## hexagonal Y<sub>2</sub>SSe<sub>2</sub> (P-6m2)
DFT (PBE) results
calculated density: 4.063 g/cm^3
average nearest-neighbour interatomic distance: 2.775 Å
a-axis lattice constant: 4.377 Å
unit-cell edge length c: 9.063 Å
average distance from the Y site to its first coordination shell: 2.844 Å

## monoclinic ordered AlP<sub>0.5</sub>As<sub>0.5</sub> (C2)
MS2 results
remark: doubtful: it includes the strain energy of another functional's geometry
formation energy per atom: -0.68 eV atom⁻¹

## PbZnTe2 (P-6m2)
MACE-MPA-0 (machine-learned potential) results
remark: doubtful: it includes the strain energy of another functional's geometry
formation energy per atom: -0.27 eV atom⁻¹

## rhombohedral SnCdS<sub>2</sub> (R3m), [1-100] axis strained uniaxially by +1.5%
LDA (VWN) results
remark: doubtful
m<sub>e</sub>*: 0.38 m_e

## TaTi3Si4 (Pmmm)
DFT-LDA results
formation energy per atom: -0.54 eV atom⁻¹

## hexagonal Ru<sub>3</sub>PrB<sub>2</sub> (P6/mmm)
DFT (PBEsol) results
a-axis lattice constant: 5.477 Å
unit-cell edge length c: 2.952 Å
calculated density: 10.08 g/cm^3
average nearest-neighbour interatomic distance: 2.295 Å
minimum first-shell distance around Ru: 2.163 Å
largest Ru–ligand distance in the first coordination shell: 2.163 Å
measured: a = 5.532 Å (hexagonal CeCo3B2 type)

## trigonal ordered VS<sub>0.5</sub>Se<sub>1.5</sub> (P3m1)
PBE+D3(BJ) results
calculated density: 5.525 g/cm^3
average nearest-neighbour interatomic distance: 2.435 Å
a-axis lattice constant: 3.256 Å
unit-cell edge length c: 12.14 Å
mean V-site bond distance (CN = 6): 2.448 Å

## monoclinic Sc<sub>3</sub>Y<sub>2</sub>N<sub>5</sub> (C2/m), +3% (100) biaxial strain
r2SCAN meta-GGA results
a-axis lattice constant: 10.95 Å
b-axis length: 3.408 Å
unit-cell edge length c: 8.361 Å
calculated density: 4.745 g/cm^3
average nearest-neighbour interatomic distance: 2.258 Å
minimum first-shell distance around N: 2.179 Å

## tetragonal Co<sub>6</sub>NbW (P4/mmm)
r2SCAN meta-GGA results
calculated density: 11.40 g/cm^3
average nearest-neighbour interatomic distance: 2.510 Å
a-axis lattice constant: 3.581 Å
unit-cell edge length c: 7.159 Å
mean W-site bond distance (CN = 12): 2.512 Å

## monoclinic Cr<sub>3</sub>V<sub>2</sub>NaO<sub>8</sub> (Cm)
PBE+U results
formation energy per atom: -2.35 eV atom⁻¹

## orthorhombic AlInSc<sub>2</sub>N<sub>4</sub> (Pmmm), pressure: 15 GPa
DFT-LDA results
calculated bandgap energy: 0.67 eV

## orthorhombic AlB<sub>3</sub>N<sub>3</sub>Sb (Pmm2)
PBE+D3(BJ) results
D(E) averaged from about 0.2 eV below to about 0.2 eV above E<sub>F</sub>: 0.110 states/eV per atom

## cubic Si<sub>3</sub>N<sub>4</sub> (Fd-3m), at the lattice parameters of Ge<sub>3</sub>N<sub>4</sub>
DFT (PBEsol) results
lowest ω<sub>opt</sub>(Γ) (< 0 if imaginary): 238.9 cm⁻¹
mean electronic dielectric constant ε<sub>∞</sub>: 6.141
static refractive index n(0) averaged over directions: 2.478
birefringence (n<sub>e</sub> − n<sub>o</sub>): 0.000
measured: unstrained Si3N4 (amorphous): electronic permittivity = 4.2, refractive index = 2 (at 1060 nm, 298 K)

## GaAlAs2 (Cm)
CHGNet 0.3.0 (machine-learned potential) results
cell volume per atom: 23.7 Å³/atom

## rhombohedral GeSnSSe (R3m)
DFT-LDA results
calculated bandgap energy: 0.19 eV

## Ru3Ir (Pmm2), +4.5% biaxial strain in the (001) plane, other dimensions held
DFT (PBEsol) results
D(E) averaged from about 0.2 eV below to about 0.2 eV above E<sub>F</sub>: 0.998 states/eV per atom

## tetragonal Pb<sub>2</sub>RbCsCl<sub>6</sub> (P4/mmm)
PET-OMat-S+D3(BJ) (machine-learned potential) results
remark: without LO-TO splitting
highest phonon wavenumber at q = 0 (without LO–TO splitting): 251 cm⁻¹

## orthorhombic SnZrPb<sub>2</sub>O<sub>6</sub> (Pmm2)
DFT (PBEsol) results
calculated direct gap E<sub>g</sub>,dir: 2.378 eV

## tetragonal Cu<sub>2</sub>ScPS<sub>2</sub> (I4/mmm)
DFT (PBEsol) results
calculated density: 4.152 g/cm^3
average nearest-neighbour interatomic distance: 2.392 Å
a-axis lattice constant: 3.672 Å
unit-cell edge length c: 15.85 Å
mean Sc-site bond distance (CN = 6): 2.595 Å

## RuCuAl4 (Cmmm), -1.5% biaxial strain in the (100) plane, other dimensions held
LAK results
calculated bandgap energy: 0.00 eV

## hexagonal Ni<sub>3</sub>Pd<sub>3</sub>GeSi<sub>2</sub> (P-6), +1.5% (0001) biaxial strain
DFT (PBE) results
a-axis lattice constant: 6.315 Å
unit-cell edge length c: 3.449 Å
calculated density: 8.702 g/cm^3
average nearest-neighbour interatomic distance: 2.411 Å
minimum first-shell distance around Si: 2.345 Å
largest Si–ligand distance in the first coordination shell: 2.520 Å

## Lu2Sn2O7 (Fd-3m)
DFT (PBE) results
remark: doubtful: it includes the strain energy of another functional's geometry
formation energy per atom: -2.39 eV atom⁻¹

## cubic V (Im-3m)
DFT-LDA results
C<sub>44</sub>: 7.80 GPa
measured: C44 = 42.6 GPa (cubic, single crystal, 293 K)

## rhombohedral GaIn<sub>6</sub>PAs<sub>6</sub> (R3m)
r2SCAN meta-GGA results
a-axis lattice constant: 4.256 Å
unit-cell edge length c: 73.14 Å
calculated density: 5.382 g/cm^3
average nearest-neighbour interatomic distance: 2.589 Å

## tetragonal GaAgO<sub>2</sub> (I-42d)
MACE-MPA-0 (machine-learned potential) results
cell volume per atom: 14.2 Å³/atom
measured: GaAgO2 (Pna21): volume = 13.59 Å³/atom (293 K, diffraction)

## tetragonal ZnGeO<sub>2</sub> (P4/nmm)
DFT-LDA results
remark: doubtful
direction-averaged hole mass m<sub>h</sub> (harmonic mean): 0.908 m_e

## tetragonal Cs<sub>2</sub>FCl (P4/mbm)
vdW-DF-C09 results
cell volume per atom: 29.4 Å³/atom

## hexagonal WMoS<sub>2</sub>Te<sub>2</sub> (P-6m2)
PBE+D3(BJ) results
remark: without LO-TO splitting
highest phonon wavenumber at q = 0 (without LO–TO splitting): 404 cm⁻¹

## orthorhombic SbB<sub>3</sub>N<sub>4</sub> (Imm2)
optB88-vdW results
D(E) averaged from about 0.2 eV below to about 0.2 eV above E<sub>F</sub>: 0.198 states/eV per atom

## 1T-PtS2 (P-3m1)
DFT-LDA results
calculated direct gap E<sub>g</sub>,dir: 0.729 eV

## tetragonal VZrSr<sub>2</sub>O<sub>6</sub> (P4/mmm)
WC results
magnetic moment per atom: 0.10 Bohr magnetons per atom

## tetragonal Ti<sub>2</sub>BiNaO<sub>6</sub> (P4mm)
r2SCAN meta-GGA results
calculated bandgap energy: 2.75 eV
measured: Na0.5Bi0.5TiO3 (alloy, R3c): optical gap = 3.03 eV (ceramic, UV-visible)